Calculated properties

revTPSS gives C15 HfZn2 (Fd-3m) a volume of 15.7 Å³ per atom. As measured, it has a volume of 16.34 Å³/atom (diffraction).
vdW-DF3-opt2 gives Cs2Sb (Pnma) a volume of 46.6 Å³ per atom. In the lab, it shows a volume of 46.27 Å³/atom (diffraction).
HSEsol gives Ba3P3O10Cl (Pca21) a volume of 16.2 Å³ per atom. In the lab, Ba3P3O10Cl (Pca21) shows a volume of 16.64 Å³/atom (293 K, diffraction).
r²SCAN gives YSi2 (P6/mmm) a volume of 19.1 Å³ per atom. In experiments on it, the volume is 17.71 Å³/atom (diffraction).